First-principles data

[r2SCAN] α-GeSe [Pnma], sheet, 1 layer: EA = 3.3 eV [experimental value: GeSe (Pnma): electron affinity = 4.27 eV (ionisation energy less the band gap)]
[PBEsol] (11-20)-oriented In2NAs surface [No. 156], t_film = 3.9 Å: EA = 3.8 eV
[PBE+D3(BJ)] antimony triselenide (Sb2Se3) [No. 62], nanosheet, 1 ML: EA = 4.4 eV [experimental value: Sb2Se3 (Pnma): electron affinity = 4.15 eV]
[PBEsol] (100)-oriented HfNbNO3 surface [No. 4], t_film = 9.9 Å: EA = 4.5 eV
[WC] (11-20)-oriented MoSi3C4 surface [No. 156], t_film = 6.2 Å: EA = 4.8 eV
[PBEsol] (001)-oriented WRuO4 surface [No. 113], t_film = 5.7 Å: EA = 4.9 eV
[PBE] (11-20)-oriented ordered Zn0.5Hg0.5Te surface [No. 160], t_film = 6.8 Å: EA = 4.1 eV
[r2SCAN] BaCaGa4P4 [P-3m1], (11-20) surface, 3.9 Å film: EA = 2.6 eV
[LDA] InGaS2 [R3m], sheet, 4 layers (remark: doubtful): EA = 5.5 eV
[r2SCANh] (100)-oriented KAgSb2S4 surface [No. 5], t_film = 10.2 Å: EA = 3.2 eV
[r2SCAN+D3(BJ)] (010)-oriented CdSbS2Br surface [No. 12], t_film = 7.8 Å: EA = 4.1 eV
[PBEsol] (010)-oriented BeZnSTe surface [No. 8], t_film = 7.7 Å: EA = 3.5 eV
[HSE06] (100)-oriented theta-aluminum oxide surface, t_film = 11.5 Å: EA = 2.1 eV [experimental value: Al2O3 (phase not stated): electron affinity = 1 eV]
[HSE06@PBE] magnesium acetylide (MgC2) [No. 139], (001) facet, t_film = 14.1 Å: EA = 4.2 eV
[PW91] 3R-MoSe2 [R3m], sheet, 5 layers (remark: doubtful): EA = 4.0 eV
[PBE] ZnTa2O6 [C2], (001) surface, 17.5 Å film: EA = 2.1 eV